First-principles data

L10 PdPt (space group P4/mmm) / DFT (PBEsol) / B_0: 249 GPa
FeCo4Ni3 (space group P3m1) / MEAM (force field) / B_0: 208 GPa
cubic SrSnO3 (space group Pm-3m) / DFT (PBEsol) / B_0: 157 GPa
CsGeI3 (space group Pm-3m), on the lattice of CsSnI3 / AM05 / B_0: 9 GPa
Ruddlesden–Popper Ba3Sn2O7 / PET-OMat-S (machine-learned potential) / B_0: 107 GPa
cubic Ni3HgC (space group Pm-3m) / DFT (PBE) / B_0: 189 GPa
Zn2SnS3 (space group P-3m1) / PET-OMat-S (machine-learned potential) / B_0: 68 GPa
rock-salt lanthanum monotelluride / PET-OMAD-S (machine-learned potential) / B_0: 78 GPa [experimental value: bulk modulus = 55 GPa]
Li3Au (space group Fm-3m) / revPBE / B_0: 36 GPa
HgZnS2 (space group P63mc) / Stillinger-Weber (force field) / B_0: 87 GPa
rhombohedral Al6TeO12 (space group R-3) / PET-OMat-S+D3(BJ) (machine-learned potential) / B_0: 219 GPa
trigonal Na4PtPdC4 (space group P-3m1) / PET-OMat-S (machine-learned potential) / B_0: 49 GPa
tetragonal HfSi5N8 (space group I-4) / PET-MAD-S 1.6 (machine-learned potential) / B_0: 239 GPa
Fe3Co4Pt (space group Cmmm) / MACE-MPA-0 (machine-learned potential) / B_0: 204 GPa
wurtzite InP (space group P63mc) / GFN1-xTB (tight binding) / B_0: 68 GPa [experimental value: InP (F-43m): bulk modulus = 72.5 GPa]
orthorhombic Hf2GeSiO8 (space group Cmm2) / SevenNet-l3i5 (machine-learned potential) / B_0: 213 GPa